At the r²SCAN level, CaMg2 (#194) shows an a-axis length of 6.247 angstrom and a c lattice constant of 10.040 angstrom. When CaMg2 (P63/mmc) is measured, a = 6.22, c = 10.1 Å (MgZn2 type (C14)). According to SCAN, Nb5Ga3 (#140) has a formation energy from the elements of -0.44 eV per atom. As measured, Nb5Ga3 (I4/mcm) has a formation enthalpy of -212 kJ/mol (powder, high-temperature direct synthesis calorimetry). According to r2SCAN+D4, Bi12GeO20 (#197) has a static dielectric constant κ of 35.0. When it is measured, the static permittivity is 40 (cubic, single crystal). According to vdW-DF2, V5Si3 (#140) has an a-axis length of 9.531 angstrom and a c lattice constant of 4.807 angstrom. As measured, it has a = 9.428, c = 4.75 Å (T1, tetragonal). At the rVV10 level, Tl4PbTe3 (#140) shows an a-axis length of 9.030 angstrom and a c lattice constant of 13.446 angstrom. Experiment gives it a = 8.841 Å (tetragonal). According to r2SCAN+D3, L12 ScPt3 (#221) has a magnetic moment per atom of 0.00 μB/atom. According to LDA, senarmontite (Sb2O3) has a mean atomic volume of 15.9 Å3/atom. In the lab, it shows a volume of 17.34 Å³/atom (diffraction). At the HISS level, cubic Ag2MoO4 (geometry optimized with r2SCAN) shows a computed lowest direct bandgap of 4.41 eV. Measurements on it find an optical gap of 3.38 eV (the highest of five samples, the lowest being 3.30 eV, at an unstated temperature, by diffuse reflectance, on a powder). At the LDA level, ScAlO3 perovskite (#62) shows a computed lowest direct bandgap of 4.88 eV. At the optB86b-vdW level, Rb(H2SeO3)(HSeO3) (P212121) shows a mean atomic volume of 13.5 Å3/atom. Measurements on Rb(H2SeO3)(HSeO3) (P212121) find a volume of 13.84 Å³/atom (diffraction). According to HISS, PrLuSe3 (#63) (geometry optimized at the r²SCAN+rVV10 level) (remark: 4f levels left out) has a computed lowest direct bandgap of 1.90 eV. At the GGA-PBEsol level, SbAs (R3m) shows a mean atomic volume of 25.0 Å3/atom. When SbAs (R-3m) is measured, the volume is 25.35 Å³/atom (diffraction).